Crystal & Symmetry & System & Theory & Remark & Result & experiment \\
\hline
quartz (silicon(IV) oxide) & P3121 & - & GW (G0W0@PBE) & - & theoretical Eg (direct) 9.186 eV & SiO2 (P42/mnm): optical gap = 8.75 eV (single crystal, 290 K, optical absorption threshold) \\
21R-carborundum & - & ε_biax = +0.5% in the (11-20) plane & DFT (LDA) & - & lattice parameter a 3.077 angstrom; c lattice constant 52.93 angstrom; crystallographic density Dx 3.232 g/cm^3; mean nearest-neighbour (NN) spacing 1.881 angstrom; d_min(Si–first shell) 1.880 angstrom; maximum first-shell Si–neighbour separation r_max 1.894 angstrom & unstrained SiC (21R, R3m): a = 3.079, c = 52.89 Å; unstrained SiC (6H, P63mc): density = 3.211 g/cm³ (theoretical full density) \\
silver sulfobromide & R32 & - & DFT-PBEsol & - & relative energy E_rel (reference: R3 structure) 23.49 meV/atom & - \\
ordered Ag2Se0.5Te0.5 & Pc & under an applied pressure of 0.5 GPa & DFT (LDA) & doubtful: the gap is so narrow that the bands may be crossed or inverted & theoretical band gap Eg 0.1 eV & - \\